DFT results

We ran LDA on monoclinic Li$_{7}$Mn$_{4}$CoO$_{12}$ in C2 (remark: not the ground state) and found that its maximum spin magnetic moment on a single atom is 3.234 Bohr magnetons.
When rutile GeO$_{2}$ in P4$_{2}$/mnm (+0.8% biaxial strain in the (001) plane) is calculated with PBE, the wavenumber of the lowest-lying optical phonon at the Brillouin zone centre (negative if imaginary) is 153.8 cm⁻¹.
When HfTa2C3 in P-3m1 is calculated with r2SCAN, the density of states N(E) averaged over approximately E$_{F}$ ± 0.2 eV is 0.269 states/eV per atom.
When a nanosheet of Mo$_{2}$S$_{3}$Te (-3% biaxial strain in its plane) is calculated with PBE (remark: doubtful), the electron effective mass is 0.99 m0.
We ran rev-vdW-DF2 on rhombohedral SrSnBr$_{2}$I$_{2}$ in R3m and found that its ΔE$_{f}$ is -1.55 eV/atom.
We ran PBE+D3(BJ) on monoclinic Pt$_{2}$SSe$_{3}$ in P2/m (-4.5% uniaxial strain along [010]) and found that its strain energy is 16.69 meV atom⁻¹ and its uniaxial stress (tension positive) is -5.953 GPa.
When orthorhombic YScAl$_{2}$N$_{4}$ in Pmm2 (-1.5% uniaxial strain along [100]) is calculated with PBEsol, the hole eff. mass (directional harmonic avg.) is 0.417 m0, the strain energy is 3.363 meV atom⁻¹ and the uniaxial stress (tension positive) is -6.662 GPa.
We ran RPBE on zinc blende SiGe and found that its volume per atom is 22.8 Å³/atom.
When monoclinic Ta$_{3}$NbC$_{4}$ in C2/m (+0.8% uniaxial strain along [010]) is calculated with PBEsol, the density of states N(E) averaged over approximately E$_{F}$ ± 0.2 eV is 0.336 states/eV per atom, the strain energy is 0.985 meV atom⁻¹ and the uniaxial stress (tension positive) is 4.112 GPa.
We ran PBE on rhombohedral ZrTaCSi in R3m (at 8 GPa) and found that its volume per atom is 14.5 Å³/atom.
When ScInAl2Se6 in R3 is calculated with PBEsol, the volumetric mass density is 5.096 g/cm3, the mean nearest-neighbor separation is 2.575 Å, the lattice constant a is 6.612 Å, the unit-cell edge length c is 17.75 Å and the average distance from the Se site to its first coordination shell is 2.598 Å.
When hexagonal SrNi$_{2}$Ag$_{3}$ in P6/mmm (-0.5% biaxial strain in the (0001) plane) is calculated with PBEsol, the volume per atom is 17.8 Å³/atom.
When GeSi5 in P2/m is calculated with GFN1-xTB (tight binding), the electron effective mass is 0.39 m0.
We ran r2SCAN on tetragonal MnFeCo$_{3}$Ni$_{3}$ in P$\bar{4}$m2 (-2% biaxial strain in the (001) plane) and found that its density of states N(E) averaged over approximately E$_{F}$ ± 0.2 eV is 0.561 states/eV per atom, its spin polarisation near the Fermi level is -44.24 %, its maximum spin magnetic moment on a single atom is 3.572 Bohr magnetons, its strain energy is 8.403 meV atom⁻¹ and its average in-plane stress (tensile positive) is -6.301 GPa.
When CuIn2Al3O8 in Cm (+1.6% biaxial strain in the (001) plane, other dimensions held) is calculated with LDA, the net magnetic moment μ is 0.01 μB per atom.
We ran PBEsol on tetragonal In$_{4}$SbAs$_{2}$P in P$\bar{4}$2m (-3% biaxial strain in the (110) plane, other dimensions held) and found that its mean nearest-neighbor separation is 2.569 Å, its minimum first-shell distance around As is 2.593 Å and its longest As bond length in the first coordination shell is 2.605 Å.
When vacancy-ordered double perovskite Cs$_{2}$TiCl$_{6}$ (+1.5% shear strain between [110] and [001]) is calculated with PBEsol, the mean nearest-neighbor separation is 2.617 Å, the minimum first-shell distance around Cl is 2.340 Å and the longest Cl bond length in the first coordination shell is 2.340 Å.
Experimentally, unstrained TiSi (Pnma) has a band gap of 0 eV (metallic, no gap). We ran rSCAN on orthorhombic TiSi in Cmmm (+1.5% uniaxial strain along [001]) and found that its theoretical band-gap energy is 0.00 eV.
In the lab, TiOF2 (cubic, Pm-3m) shows a band gap of 2.97 eV (powder, UV-Vis diffuse reflectance). We ran HSE06 on tetragonal TiOF$_{2}$ in P4/mmm and found that its theoretical band-gap energy is 3.79 eV.
We ran PBE+D3(BJ) on hexagonal MoSeTe in P6$_{3}$mc and found that its hole eff. mass (directional harmonic avg.) is 1.091 m0, its polycrystalline shear modulus in the Voigt-Reuss-Hill approximation is 41.40 GPa, its Hill-averaged Young's modulus is 98.71 GPa, its elastic stiffness coefficient c$_{11}$ is 159.2 GPa and its elastic stiffness coefficient c$_{12}$ is 34.42 GPa.
In experiments on MnCo2Si (Fm-3m), the ordered moment is 3.57 μB (Heusler, for Mn). When Heusler MnCo2Si in Fm-3m is calculated with AM05, the density of states N(E) averaged over approximately E$_{F}$ ± 0.2 eV is 0.319 states/eV per atom, the mean Fermi velocity ⟨v$_{F}$⟩ is 4.912 10⁵ m/s, the spin polarisation near the Fermi level is 91.62 % and the maximum spin magnetic moment on a single atom is 2.974 Bohr magnetons.
When hexagonal MoPdGe in P$\bar{6}$2m (+1.5% biaxial strain in the (10-10) plane) is calculated with PBE, the density of states N(E) averaged over approximately E$_{F}$ ± 0.2 eV is 0.866 states/eV per atom, the strain energy is 5.177 meV atom⁻¹ and the average in-plane stress (tensile positive) is 3.607 GPa.
When alpha-Ca (at 2 GPa) is calculated with PBE, the density of states N(E) averaged over approximately E$_{F}$ ± 0.2 eV is 1.244 states/eV per atom, the mean Fermi velocity ⟨v$_{F}$⟩ is 3.462 10⁵ m/s, the direction-averaged Drude plasma frequency is 3.833 eV and the product of resistivity and electron mean free path, averaged over directions is 12.24 10⁻¹⁶ Ω m².
Experiment gives GaAs (F-43m) a band gap of 1.43 eV (bulk). We ran SCAN on rock-salt GaAs in Fm-3m and found that its theoretical band-gap energy is 0.00 eV.